{"formula": "InLaS₂", "sg": "R3̄m", "xc": "optB86b-vdW", "density [g cm⁻³]": 4.65, "energy relative to the most stable decomposition products [meV/atom]": 95}
{"formula": "AcNi₂", "sg": "Fd3̄m", "xc": "r²SCAN", "net magnetic moment μ [μB per atom]": 0.00}
{"formula": "CaO₃Po", "sg": "R3c", "xc": "HSE", "theoretical smallest direct band-gap energy Eg,dir [eV]": 2.81, "density [g cm⁻³]": 6.30, "energy relative to the most stable decomposition products [meV/atom]": 48}
{"formula": "SiThZn", "sg": "P6̄m2", "xc": "GGA-PBEsol", "density [g cm⁻³]": 8.83, "density of states at the Fermi level [per eV per atom]": 0.19}
{"formula": "KCu8Se8", "sg": "P-3m1", "xc": "r²SCAN+rVV10", "net magnetic moment μ [μB per atom]": 0.00}
{"formula": "CaPdSn₂", "sg": "Cmcm", "xc": "r²SCAN", "density [g cm⁻³]": 6.86, "energy relative to the most stable decomposition products [meV/atom]": -10, "E_coh [eV/atom]": 3.86, "density of states at the Fermi level [per eV per atom]": 0.31}
{"formula": "NaBiO2", "sg": "C2/c", "xc": "HSE", "theoretical Eg [eV]": 2.00}
{"formula": "hexagonal MoP", "xc": "r²SCAN", "electron-phonon resistivity at 300 K [μΩ-cm]": 11.1}
{"formula": "Lu₂Rh", "sg": "I4/mmm", "xc": "r²SCAN", "width of the hyperbolic energy window [eV]": 0.00, "CIELAB chroma C*ab": 17, "CIELAB L*": 74, "CIE a*": 6, "CIE 1976 colour parameter b*": 16, "lowest of the three principal plasma energies [eV]": 4.02}
{"formula": "BaH₃Pt", "sg": "I4/mcm", "xc": "GGA-PBEsol", "net magnetic moment μ [μB per atom]": 0.00}
{"formula": "CsLiSe₂Zn", "sg": "I4̄m2", "xc": "r²SCAN+rVV10", "remark": "without LO-TO splitting", "highest optical phonon frequency at Γ [cm^-1]": 378}
{"formula": "Ge₃HfNi₂Sc₂", "sg": "Cmcm", "xc": "r²SCAN", "rms electron velocity at the Fermi level [10⁵ m/s]": 2.85}
{"formula": "KCuTe", "sg": "P63/mmc", "xc": "r²SCAN", "static k value": 8.9}
{"formula": "I₂Mg₉Se₈", "sg": "R3̄m", "xc": "r²SCAN+rVV10", "remark": "without LO-TO splitting", "highest optical phonon frequency at Γ [cm^-1]": 331}
{"formula": "LiAgS", "sg": "Cmcm", "xc": "vdW-DF-cx", "formation energy per atom [eV/atom]": -0.62}
{"formula": "hexagonal Cl₃La", "sg": "P6₃/m", "xc": "HSE", "theoretical smallest direct band-gap energy Eg,dir [eV]": 5.81, "density [g cm⁻³]": 3.77, "lab value": "optical gap 6.53 eV (10 K, luminescence excitation spectrum), density 3.89 g/cm³ (hexagonal)"}
{"formula": "Na₂Ni₃S₄", "sg": "Fddd", "xc": "r²SCAN", "volume per atom [Å³ per atom]": 18.0}
{"formula": "GeAs2S", "sg": "Pmn21", "xc": "r²SCAN+rVV10", "formation energy per atom [eV/atom]": -0.14}
{"formula": "La₃MgO", "sg": "Pm3̄m", "case": "temperature: 1200", "xc": "PET-MAD, by classical dynamics", "mean linear thermal expansion coefficient from 300 to 1200 K by molecular dynamics with a universal interatomic potential [10⁻⁶/K]": 15.4}
{"formula": "ClInSSi₂", "sg": "P3m1", "case": "temperature: 300, bands: hse06, carriers: electrons, doping: 19", "xc": "perturbation theory (r²SCAN)", "high-frequency dielectric constant used as input to AMSET": 6.1}
{"formula": "N₂Pa", "sg": "Fm3̄m", "xc": "isotropic Eliashberg theory in PBEsol", "isotropic Migdal–Eliashberg critical temperature [K]": 1.0}
{"formula": "Na2UO4", "sg": "Pbam", "xc": "r²SCAN", "net magnetic moment μ [μB per atom]": 0.00}
{"formula": "C₂Cl₂N₂S₂Ti", "sg": "P1̄", "xc": "r²SCAN+D4", "static k value": 9.6}
{"formula": "BaF₆Mg₂", "sg": "Fm3̄m", "xc": "HSE", "theoretical Eg [eV]": 9.59}
{"formula": "PTe₂Zr₂", "sg": "R3̄m", "xc": "r²SCAN+rVV10", "formation energy per atom [eV/atom]": -1.29}
{"formula": "CaHN", "sg": "P4/nmm", "xc": "HSE", "theoretical smallest direct band-gap energy Eg,dir [eV]": 3.23}
{"formula": "Na2LiPd4In", "sg": "P4/mmm", "xc": "r²SCAN", "shear modulus G [GPa]": 25.6, "modulus of elasticity in tension [GPa]": 68.2}
{"formula": "Br₂Mn", "sg": "P3̄m1", "xc": "r²SCAN+U+rVV10", "theoretical smallest direct band-gap energy Eg,dir [eV]": 3.67, "lab value": "Br2Mn (P-3m1): band gap 4.4 eV (film, 1 layer, 1.7 K, scanning tunnelling spectroscopy)"}
{"formula": "Ca₂H₆Os", "sg": "Fm3̄m", "xc": "r²SCAN", "net magnetic moment μ [μB per atom]": 0.00}
{"formula": "HfMo₄Na₄O₁₆", "sg": "I4₁/a", "xc": "HSE", "theoretical Eg [eV]": 5.10}
{"formula": "huntite-type B₄Ga₃O₁₂Y", "xc": "r²SCAN", "maximum electromechanical coupling coefficient k_t² [%]": 2.4, "d33,max [pC/N]": 7.5, "highest longitudinal piezoelectric stress constant [C/m²]": 0.94, "highest e31,f of a substrate-clamped film [C/m²]": 1.59, "maximum longitudinal piezoelectric voltage coefficient [mV m/N]": 65.0, "maximum energy harvesting figure of merit e31,f²/ε [GPa]": 25.5}
{"formula": "Li₂O₂Pb", "sg": "P3̄m1", "xc": "PBE, averaged at 300 K", "avg. mh* [m_0]": 1.396}